First-principles data

[DFT (PBE)] AuCuSn2 (P-6m2): a-axis length = 4.301 Å, unit cell dimension c = 10.74 Å, theoretical density = 9.612 g cm⁻³, ⟨d_NN⟩ = 2.688 Å
[DFT (PBE)] Er3V9Pd2 (Immm): a-axis length = 4.437 Å, unit-cell edge length b = 8.974 Å, unit cell dimension c = 12.34 Å
[DFT (PBEsol)] Au3Mg (Pm-3m): a-axis length = 4.075 Å, theoretical density = 15.10 g cm⁻³, ⟨d_NN⟩ = 2.881 Å
[DFT (PBEsol)] Mn2CsP2 (I4/mmm), +1.6% biaxial strain in the (001) plane: a-axis length = 3.817 Å, unit cell dimension c = 14.31 Å, theoretical density = 4.854 g cm⁻³, ⟨d_NN⟩ = 2.523 Å, shortest Mn–neighbor distance in the first coordination shell = 2.255 Å, longest Mn bond length in the first coordination shell = 2.255 Å; vs measured: unstrained Mn2CsP2 (I4/mmm): a = 4.098, c = 14.215 Å (diffraction)
[DFT (PBEsol)] VNiAs2 (Pmn2_1), +1.6% uniaxial strain along [100]: a-axis length = 3.421 Å, unit-cell edge length b = 5.511 Å, unit cell dimension c = 6.118 Å, theoretical density = 7.471 g cm⁻³, ⟨d_NN⟩ = 2.394 Å, shortest Ni–neighbor distance in the first coordination shell = 2.405 Å
[PBE+D3(BJ)] ordered W0.5Mo0.5NCl (P-6m2): a-axis length = 2.978 Å, unit cell dimension c = 10.62 Å, theoretical density = 7.707 g cm⁻³, ⟨d_NN⟩ = 2.282 Å
[DFT (r2SCAN)] tetragonal perovskite VPbO3, -0.8% biaxial strain in the (110) plane: a-axis length = 3.777 Å, unit cell dimension c = 4.730 Å, theoretical density = 7.535 g cm⁻³, ⟨d_NN⟩ = 1.936 Å, shortest Pb–neighbor distance in the first coordination shell = 2.403 Å, longest Pb bond length in the first coordination shell = 2.403 Å; vs measured: unstrained VPbO3 (tetragonal perovskite, P4mm): a = 3.804, c = 4.677 Å (neutron powder diffraction)
[DFT (PBE)] ordered Cd0.5Hg0.5BeS2 (P3m1): a-axis length = 3.785 Å, unit cell dimension c = 12.88 Å, theoretical density = 4.771 g cm⁻³, ⟨d_NN⟩ = 2.223 Å
[DFT (PBEsol)] dhcp gold, -0.75% uniaxial strain along [0001]: a-axis length = 2.898 Å, unit cell dimension c = 9.502 Å, theoretical density = 18.93 g cm⁻³, ⟨d_NN⟩ = 2.898 Å, shortest Au–neighbor distance in the first coordination shell = 2.898 Å, longest Au bond length in the first coordination shell = 2.906 Å; vs measured: unstrained Au (fc cubic, Fm-3m): density 19.3 g/cm³ (293 K)
[r2SCAN+D3(BJ)] TiSiP2I2 (Pm), at 1 GPa: a-axis length = 6.285 Å, unit-cell edge length b = 3.542 Å, unit cell dimension c = 6.739 Å, theoretical density = 4.336 g cm⁻³, ⟨d_NN⟩ = 2.455 Å, shortest Ti–neighbor distance in the first coordination shell = 2.443 Å
[DFT (PBEsol)] ordered Zr0.25Ti0.75O2 (P2), at 10 GPa: a-axis length = 4.676 Å, unit-cell edge length b = 5.325 Å, unit cell dimension c = 4.861 Å, theoretical density = 4.983 g cm⁻³, ⟨d_NN⟩ = 1.869 Å, shortest Zr–neighbor distance in the first coordination shell = 1.991 Å
[DFT (PBEsol)] Nb2TiVO8 (Pmmm), +3% biaxial strain in the (001) plane: a-axis length = 3.041 Å, unit-cell edge length b = 6.839 Å, unit cell dimension c = 6.604 Å, theoretical density = 4.989 g cm⁻³, ⟨d_NN⟩ = 2.008 Å, shortest Ti–neighbor distance in the first coordination shell = 2.004 Å